DFT results

PBE+D3(BJ) gives I substituting for Te (next to 3 In) in In3GaTe2Se2 (space group P3m1) (12.5% I) a lattice parameter along the a axis of 4.107 Å, a unit-cell parameter c of 16.98 Å, an average distance from the impurity site to the 3 nearest atoms of 2.975 Å and a ΔV/V (per-atom volumes) of 0.708 %.
PBEsol gives the (001) surface of orthorhombic PtSi (space group Pnma) (11.9 Å film) a work function Φ of 4.8 eV. In the lab, PtSi (Pnma) shows a work function of 4.97 eV.
RPBE predicts that a (001) film of CoAl (about 12 Å thick (on the ordered crystal's own axes)) has an electronic DOS in a window of about ±0.2 eV centered on the Fermi energy of 0.858 states/eV per atom, a spin polarization near EF of -28.24 % and a largest local magnetic moment (spin contribution) of 0.683 μ_B.
optB86b-vdW gives a two-dimensional crystal of CdI2-type hafnium(IV) sulfide (2 layers) a hole effective mass (harmonic mean over directions) of 0.259 m0.
PBE gives the (001) surface of orthorhombic TiNiSi (space group Pnma) (14.1 Å film) a surface energy of 2.6 J/m².
PBEsol predicts that MnZrO3 (space group No. 161) (remark: not the ground state) has a mean atomic volume of 12 Å^3/atom.
PBEsol predicts that the (110) face of niobium monophosphide (space group No. 109) (4.7 Å film) has a surface energy of 2.3 J/m².
LDA gives the (11-20) face of MnNiAl (space group No. 194) (4.1 Å film) a theoretical E_gap of 0.0 eV.
PBE+D3(BJ) gives a two-dimensional crystal of 2H-stannic sulfide (space group No. 164) (5 layers) a cleavage energy Ecl of 0.3 J/m².
r2SCAN gives the (001) face of CoPdSi2 (space group No. 4) (4.6 Å film) a work function Φ of 4.7 eV.
PBE predicts that a Va_O[0] center in Ca3Cu2O4Cl2 (space group No. 139) (44-atom cell, from the pure elements) has a formation energy of 2.4 eV.
r2SCAN gives the (100) face of CaHfO2Te (space group No. 107) (5.7 Å film) (remark: doubtful: it includes the strain energy of another functional's geometry) a surface energy of 1.4 J/m².
PBE predicts that the (100) face of MgCdHg3S5 (space group No. 44) (4.1 Å film) (remark: doubtful: it includes the strain energy of another functional's geometry) has a surface energy of 0.2 J/m².
PBE predicts that the (001) face of alpha-elemental iron (14.2 Å film) has an electronic DOS in a window of about ±0.2 eV centered on the Fermi energy of 1.147 states/eV per atom, a spin polarization near EF of 1.69 % and a largest local magnetic moment (spin contribution) of 2.940 μ_B.
LDA gives the (11-20) face of Sc2Al (space group No. 194) (9.8 Å film) (remark: doubtful: it includes the strain energy of another functional's geometry) a surface energy of 1.5 J/m².
PBE gives a Va_O[0] center (site 8 of 8) in ZrTi3O8 (space group No. 6) (24-atom cell, from the pure elements) (remark: doubtful: it includes the strain energy of another functional's geometry) a formation energy of 5.3 eV.
PBEsol predicts that a Fe_Mn center in SrMnCoAs2 (space group No. 119) (1 in 5) (remark: doubtful) has an electronic DOS in a window of about ±0.4 eV centered on the Fermi energy of 0.698 states/eV per atom, a spin polarization near EF of -16.53 %, a total magnetic moment per cell of 3.022 μ_B and a largest local magnetic moment (spin contribution) of 1.371 μ_B.
PBEsol predicts that a Va_Ge[0] center (site 2 of 2) in GeSi4 (space group No. 160) (30-atom cell, Si-rich) has a formation energy of 3.3 eV.
PBEsol predicts that the (11-20) face of InScO3 (space group No. 161) (8.1 Å film) has a theoretical E_gap of 2.1 eV.
PBE predicts that diamond cubic elemental silicon has a theoretical E_gap of 0.6 eV. As measured, it has a band gap of 1.11 eV (diamond, 298 K).
PBE gives the (11-20) face of rhombohedral cesium tribromogermanate (space group No. 160) (12.0 Å film) a surface energy of 0.0 J/m².
PBE predicts that a Va_Ga[0] center in AuGaO2 (space group No. 194) (32-atom cell) has a mean outward relaxation of the nearest neighbours around the defect of 0.111 Å and a largest displacement magnitude among host-lattice atoms of 0.112 Å.
PBEsol predicts that GeSi5 (space group P2/m) has a theoretical largest energy gap near the Fermi level of 0.442 eV and a theoretical HOMO-LUMO gap of 0.442 eV.
PET-OMat-S (machine-learned potential) gives La2Zn6Pb3Si (space group No. 187) an ω_max(Γ) of the simulation cell of 208.8 1/cm.
PBE predicts that a sheet of Mn2SbPSe6 (remark: doubtful) has a work function Φ of 4.9 eV.
PET-OMAD-S (machine-learned potential) gives the (11-20) face of InGaAsSb (space group No. 156) (4.4 Å film) a surface energy of 0.3 J/m².
r2SCAN gives the (11-20) face of In2NAs (space group No. 160) (3.9 Å film) (remark: doubtful: it includes the strain energy of another functional's geometry) a surface energy of 0.4 J/m².
PBE gives a two-dimensional crystal of In2SSe a lattice parameter along the a axis of 4.001 Å, a mean nearest-neighbor separation of 2.617 Å, a distance between the outermost atomic planes of 5.279 Å and a mean separation ⟨d⟩ between sulfur and its 3 closest neighbors of 2.572 Å.
PBEsol predicts that a neutral As vacancy (site 1 of 3) in Al5PAs3Sb (space group R3m) (70-atom cell) has a mean outward relaxation of the nearest neighbours around the defect of -0.375 Å and a largest displacement magnitude among host-lattice atoms of 0.795 Å.
PBEsol gives an Al_Si center in SiGe (space group No. 51) (1 in 16) a lattice parameter along the a axis of 3.936 Å, a cell parameter along the b axis of 3.943 Å, a unit-cell parameter c of 5.568 Å, an average distance from the impurity site to the 4 nearest atoms of 2.444 Å and a ΔV/V (per-atom volumes) of 0.775 %.
PBEsol gives Li2PdAl (space group No. 216) a lattice parameter along the a axis of 6.035 Å. Experimentally, it has a = 6.033 Å (diffraction).
LDA predicts that a (100)-cut slab of hafnium(IV) oxide (about 9 Å thick) has a theoretical minimum vertical band gap of 3.235 eV.